{"formula": "TaTe4", "sg": "P4/mcc", "measured": "TaTe4 (P4cc): volume 28.89 Å³/atom (diffraction)", "xc": "GGA-PBEsol", "volume per atom [Å³/atom]": 28.7}
{"formula": "LaYGa2O6", "sg": "P4/mmm", "xc": "GGA-PBEsol", "volume per atom [Å³/atom]": 11.2}
{"formula": "Au4SnSb", "sg": "R3", "case": "at 4 GPa", "xc": "r²SCAN", "lattice parameter a [Å]": 5.502, "cell length c [Å]": 13.76, "calculated density [g/cm3]": 14.20, "average nearest-neighbour interatomic distance [Å]": 2.836, "shortest Sb–neighbor distance in the first coordination shell [Å]": 2.839, "distance from Sb to its farthest first-shell neighbor [Å]": 3.600}
{"formula": "beta-InSe", "measured": "band gap 1.34 eV (as the energy of the lowest free exciton, at 17 K, by optical absorption, on a single crystal)", "xc": "PBEsol+D3(BJ)", "calculated lowest direct bandgap [eV]": 0.365}
{"formula": "CaMgFeH6", "sg": "F-43m", "case": "under biaxial strain of +1.5% in the (110) plane, other dimensions fixed", "xc": "LDA", "strain energy per atom [meV per atom]": 1.793, "mean in-plane stress (negative in compression) [GPa]": 2.634}
{"formula": "GaAl2Sb3", "sg": "P3m1", "case": "+2.4% strain applied along the [0001] axis", "xc": "GGA-PBE", "remark": "without LO-TO splitting", "highest optical phonon frequency at Γ [cm^-1]": 303}
{"formula": "Bi4SSeTe4", "sg": "C2/m", "xc": "r²SCAN", "remark": "doubtful: it includes the strain energy of another functional's geometry", "formation energy per atom [eV/atom]": -0.32}
{"formula": "TaSi3C3Sn", "sg": "Pmm2", "xc": "GGA-PBE", "calculated density [g/cm3]": 5.858, "average nearest-neighbour interatomic distance [Å]": 2.021, "lattice parameter a [Å]": 3.053, "unit cell dimension b [Å]": 7.790, "cell length c [Å]": 5.006, "mean bond length between the Ta site and its 4 nearest neighbours [Å]": 2.775}
{"formula": "Al2B3N5", "sg": "Fmm2", "xc": "GGA-PBE", "remark": "doubtful: it includes the strain energy of another functional's geometry", "formation energy per atom [eV/atom]": -0.96}
{"formula": "K2Na2PBr", "sg": "P4mm", "xc": "PET-MAD-S 1.6 (machine-learned potential)", "formation energy per atom [eV/atom]": -0.93}
{"formula": "Bi2AsPO8", "sg": "C2", "xc": "GGA-PBE", "remark": "doubtful", "m_h* (harmonic average over directions) [m₀]": 1.570}
{"formula": "SrSi2", "sg": "P6/mmm", "xc": "GGA-PBE", "lowest optical phonon frequency at Γ (imaginary shown as negative) [cm^-1]": 30.57}
{"formula": "WSe3", "sg": "P4/ncc", "xc": "GGA-PBE", "remark": "without LO-TO splitting", "highest optical phonon frequency at Γ [cm^-1]": 341}
{"formula": "Cd4HgSe5", "sg": "I-4m2", "case": "(100) biaxial strain, ε = +3%", "xc": "HSE", "calculated lowest direct bandgap [eV]": 0.878}
{"formula": "InAl2N3", "sg": "Cc", "case": "-0.75% biaxial strain in the (001) plane", "xc": "HSE06@PBE", "calculated energy band gap [eV]": 3.32}
{"formula": "Ti3MoS8", "sg": "P-6m2", "case": "+0.8% strain applied along the [11-20] axis", "xc": "PBE+D3(BJ)", "volume per atom [Å³/atom]": 18.1}